* BiVSe4 (bismuth vanadium selenide) in P21/m, initial space group P21/m: DFT (PBEsol) formation energy per atom -0.29 eV per atom
* L12 Pt3Ga in Pm-3m: PET-MAD-S 1.6 (machine-learned potential) cell volume per atom 14.9 Å3/atom; vs lab value: Pt3Ga (P4/mbm): volume = 14.76 Å³/atom (diffraction)
* Y2HfGeO7 in Cm, pressurized to 7.5 GPa: r2SCAN+rVV10 hole effective mass mh* harmonically averaged over directions 5.116 m0
* Ba2SrTi3O9 (barium strontium titanium oxide) in Cmmm, +0.8% [100] uniaxial strain: DFT (r2SCAN) calculated min. direct gap 2.365 eV
* Hf2Sn2S7Se in Cm, +1% [001] uniaxial strain: DFT (r2SCAN) a-axis length 12.83 Å, length of lattice vector b 7.358 Å, lattice parameter c 7.433 Å, ρ 5.183 g/cm³, mean nearest-neighbor separation 2.558 Å, shortest S–neighbor distance in the first coordination shell 2.514 Å
* Sc5InN6 (scandium indium nitride) in C2/m: PET-OMAD-S (machine-learned potential) compression modulus 198 GPa
* ordered Ga0.75Al0.25As in I-42m, biaxially strained by +1.5% in the (100) plane: PET-OMat-S (machine-learned potential) (remark: without LO-TO splitting) maximum zone-center phonon frequency (no LO-TO splitting) 337 cm⁻¹
* body-centered cubic K: optB88-vdW cell volume per atom 61.9 Å3/atom; vs lab value: volume = 72.23 Å³/atom (78 K, diffraction)
* In6P4SbAs in Cm: PBE0 calculated band gap 1.57 eV
* InPS4 in I-4, +1.5% biaxial strain in the (100) plane: DFT (r2SCAN) lowest Γ-point phonon frequency excluding acoustic modes (imaginary reported as negative) 80.03 cm⁻¹, average ε∞ 5.036, polarization-averaged long-wavelength refractive index 2.244; vs lab value: unstrained InPS4 (I-4): refractive index = 2.3963 (at 546 nm, in the basal plane)
* Ca2ZnO2Cl2 in I4/mmm, pressurized to 10 GPa: DFT (PBEsol) a-axis length 3.854 Å, lattice parameter c 13.60 Å, ρ 4.082 g/cm³, mean nearest-neighbor separation 2.247 Å, shortest Zn–neighbor distance in the first coordination shell 1.927 Å, longest center-to-vertex distance in the Zn coordination polyhedron 1.927 Å
* LiInO2 (lithium indium oxide) in P4/nmm: SevenNet-0+D3(BJ) (machine-learned potential) cell volume per atom 11.7 Å3/atom
* CuAu-ordered Ga0.5Al0.5N: SevenNet-0+D3(BJ) (machine-learned potential) energy difference ΔE with respect to the Cm phase 5.77 meV/atom
* TiO2(B), biaxially strained by +1.6% in the (001) plane: Buckingham (force field) total energy per atom referenced to zero strain 6.931 meV/atom, ⟨σ∥⟩ (tension positive) 5.598 GPa
* BaSrTi2O6 (barium strontium titanium oxide) in P4mm: DFT (PBE) formation energy per atom -3.12 eV per atom
* Zr2Si4C5Ge in P3m1: rev-vdW-DF2 cell volume per atom 13.2 Å3/atom